ZrPo in P6₃/mmc, +0.5% uniaxial deformation along [11̄00]
functional: HSE06
average DOS within approximately ±0.2 eV of the Fermi level: 0.275 states/eV per atom
strain energy per atom: 0.087 meV atom⁻¹
stress along the uniaxial loading direction (positive for tension): 0.315 GPa

CuSnO₂ in C2/m, biaxial ε_∥ = -4.5%, (010) plane
functional: rVV10
total magnetic moment per atom: 0.00 μB/atom

KTcCl₆ in R3̄m, +1.12% shear, axes [11̄00] and [112̄0]
functional: PET-MAD-S 1.6 (machine-learned potential)
strain energy per atom: 0.065 meV atom⁻¹
shear stress component: 0.053 GPa

CsKBi₃ in Fmmm
functional: PBEsol
mean atomic volume: 42.7 A^3/atom

VOBr₃ in Aem2
functional: rev-vdW-DF2
calculated band gap: 1.91 eV

L12 FePd₃, at 5 GPa
functional: LDA
mean atomic volume: 13.3 A^3/atom

BaMgIn3 in I-4m2
functional: PBEsol
mean atomic volume: 28.3 A^3/atom

Sr₂CaRuO₆ in I4/m, biaxial ε_∥ = -2.4%, (001) plane
functional: r2SCAN+SOC
total magnetic moment per atom: 0.20 μB/atom

ordered Hf₀.₅Ti₁.₅Sn in P3̄m1, P3̄m1 atomic arrangement with 57% mixed pairs
functional: r²SCAN
energy relative to the ordered P6̄m2 structure: -70.34 meV atom⁻¹

Cd2HgS2Te in Cm
functional: WC
calculated band gap: 0.18 eV

Ta₂IrAl₅ in C2/m, +2.4% uniaxial deformation along [010]
functional: r²SCAN
unit-cell parameter a: 9.717 angstrom
lattice parameter b: 5.746 angstrom
c-axis lattice parameter: 5.512 angstrom
mass density: 8.979 g/cm³
mean nearest-neighbour distance: 2.756 angstrom
shortest Al nearest-neighbour distance: 2.756 angstrom

Ga₃PAs₂ in I4̄m2, constrained to the In₃PAs₂ lattice
functional: PET-OMat-S (machine-learned potential)
shear modulus (VRH average): 28.62 GPa
Young's modulus (Voigt–Reuss–Hill average): 55.46 GPa
C11: 56.52 GPa
C12: -5.11 GPa
C13: 0.57 GPa
C33: 51.51 GPa

C₃H₅N₉ in P1̄, biaxial ε_∥ = -3%, (001) plane
functional: r2SCAN+D3(BJ)
mean atomic volume: 9.3 A^3/atom
expt.: unstrained C3H5N9 (P-1): volume = 9.92 Å³/atom (150 K, diffraction)

CdGa2GeAs4 in I-42m
functional: TASK
hole effective mass m_h* harmonically averaged over directions: 0.160 m_e

CuAl₂Se₄ in R3̄m
functional: HSE06+D3(BJ)
remark: doubtful: it includes the strain energy of another functional's geometry
heat of formation: -0.65 eV/atom

Zn₅HgSe₃Te₃ in P3m1
functional: MACE-MPA-0 (machine-learned potential)
mean atomic volume: 27.9 A^3/atom